DFT results

## Y2AlInN4 (space group Cmmm)
HLE17 results
average electron effective mass: 0.13 m0

## CaRh3Ge2 (space group P6/mmm)
DFT-r2SCAN results
cell parameter a: 5.634 angstrom
cell parameter along the c axis: 3.717 angstrom
calculated density: 8.031 g/cm³
average nearest-neighbor distance ⟨d_NN⟩: 2.600 angstrom
smallest first-neighbour distance of calcium: 3.253 angstrom
maximum distance from Ca to its first-shell neighbors: 3.717 angstrom

## NbNO5 (space group P4/nmm)
DFT-r2SCAN results
remark: doubtful: two programs disagree under PBEsol
elastic tensor component C33: 189.5 GPa

## Pb₂W₂S₅Se₃ (space group P3m1, No. 156), under 1.5 GPa pressure
r2SCAN+rVV10 results
cell parameter a: 3.547 angstrom
cell parameter along the c axis: 23.64 angstrom
calculated density: 7.600 g/cm³
average nearest-neighbor distance ⟨d_NN⟩: 2.581 angstrom
smallest first-neighbour distance of tungsten: 2.468 angstrom
maximum distance from W to its first-shell neighbors: 2.574 angstrom

## ordered GaTe₀.₅S₀.₅ (space group P3̄m1, No. 164), uniaxially strained by -0.8% along [11̄00]
r2SCAN+D3(BJ) results
strain energy: 0.466 meV per atom
uniaxial stress (+ tensile, − compressive): -0.679 GPa

## SnTaHfS₆ (space group Cm, No. 8)
DFT-HSE06 results
calculated electronic band gap: 0.00 eV

## GaIn₃N₂As₂ (space group Pmm2, No. 25)
HSEsol results
calculated electronic band gap: 0.00 eV

## WZr₃Se₆ (space group R3̄, No. 148)
revTPSS results
calculated electronic band gap: 0.00 eV

## Hf2PtSe4Te2 (space group Cm)
DFT (LDA) results
calculated electronic band gap: 0.27 eV

## MnGeN₂ (space group P6₃/mmc, No. 194)
rMS-RPBEl results
volume: 10.8 A^3/atom

## NiCaN (space group P4₂/mmc, No. 131)
optB86b-vdW results
average DOS within approximately ±0.2 eV of the Fermi level: 0.487 states/eV per atom

## Co₄VTi (space group F4̄3m, No. 216)
DFT-r2SCAN results
calculated density: 7.598 g/cm³
average nearest-neighbor distance ⟨d_NN⟩: 2.478 angstrom
cell parameter a: 6.638 angstrom
V-site bond length averaged over the 16 nearest neighbours: 2.782 angstrom

## Ti2VAu (space group P42/mmc)
DFT-PBEsol results
bulk modulus: 171 GPa

## Ag3RhCo6 (space group P3m1), on the lattice of Ir3RhCo6
DFT-HSE06 results
calculated electronic band gap: 0.00 eV

## Cd₃GeS₃Te (space group Amm2, No. 38), (001) biaxial strain, ε = -3%
DFT-HSE06 results
volume: 26.2 A^3/atom

## Ba3V2O8 (space group R-3m)
rMGGAC results
remark: doubtful: the differences between the cells may be largely numerical noise or rounding
50th-percentile optical transition energy: 8.032 eV

## MoV₂TaO₆ (space group R3, No. 146)
DFT-r2SCAN results
volume: 10.7 A^3/atom

## SnCu₃CdMg (space group P6₃mc, No. 186), at the lattice parameters of MgCdCu₃Ga
PBEsol+D3 results
average DOS within approximately ±0.4 eV of the Fermi level: 0.241 states/eV per atom

## AlMn₂B₂ MAB phase, (100) biaxial strain, ε = +2.4%
optPBE-vdW results
volume: 9.4 A^3/atom
expt.: unstrained AlMn2B2 (Cmmm): volume 9.35 Å³/atom (diffraction)

## Sn₄CuPt₃Ba₂ (space group P4̄m2, No. 115), [001] axis strained by +4.5%, remaining dimensions unchanged
DFT-r2SCAN results
remark: doubtful
strain energy: 17.15 meV per atom

## WBi₂O₆ (space group C2/m, No. 12), uniaxially strained by -4.5% along [010]
PET-OMat-S+D3(BJ) (machine-learned potential) results
volume: 13.9 A^3/atom
expt.: unstrained WBi2O6 (C2/m): volume 14.40 Å³/atom (diffraction)

## Ta₂CdO₆ (space group P4₂/mnm, No. 136)
BEEF-vdW results
ΔE_f: -2.51 eV/atom

## HfTi2Cr2N5 (space group R3m)
DFT-r2SCAN results
magnetic moment: 0.52 μB per atom

## YRuAu (space group Imma)
PET-OMat-S (machine-learned potential) results
bulk modulus: 130 GPa

## Ti₂NaO₄ (space group Pnma, No. 62)
DFT-r2SCAN results
calculated electronic band gap: 0.00 eV

## InSbSeTe₂ (space group R3m, No. 160), under 8 GPa pressure
r2SCAN+D3(BJ) results
optical reflectance for 589 nm light: 55.92 %
index of refraction n for 589 nm light: 4.513
Im(ñ) at 589 nm: 3.250
index of refraction n for 193 nm light: 1.428
Im(ñ) at 193 nm: 1.828

## ZnBeGe₂N₄ (space group Aem2, No. 39)
PET-OMAD-S (machine-learned potential) results
volume: 10.3 A^3/atom

## C₁₃H₁₀N₄Se₅ (space group C2, No. 5)
r2SCAN+D3(BJ) results
remark: doubtful: the cells may differ in a second way, such as a distortion that only some of them made, so their differences needn't come from the stated change
average electron effective mass: 2.76 m0

## AlZnRhIr (space group F4̄3m, No. 216)
DFT-HSE06 results
remark: doubtful
average DOS within approximately ±0.4 eV of the Fermi level: 0.222 states/eV per atom

## Tl₆OSe₂ (space group P3̄m1, No. 164)
r2SCAN0 results
calculated electronic band gap: 1.73 eV

## AgC₄N₃ (space group Ima2, No. 46), (010) biaxial strain, ε = +0.8%
MACE-MPA-0+D3(BJ) (machine-learned potential) results
strain energy: 0.628 meV per atom
direction-averaged in-plane stress σ_ip (positive for tension): 0.841 GPa

## NbInO₄ (space group P2/c, No. 13), (001) biaxial strain, ε = -1%
DFT-r2SCAN results
volume: 12.0 A^3/atom
expt.: unstrained NbInO4 (P2/c): volume 11.96 Å³/atom (diffraction)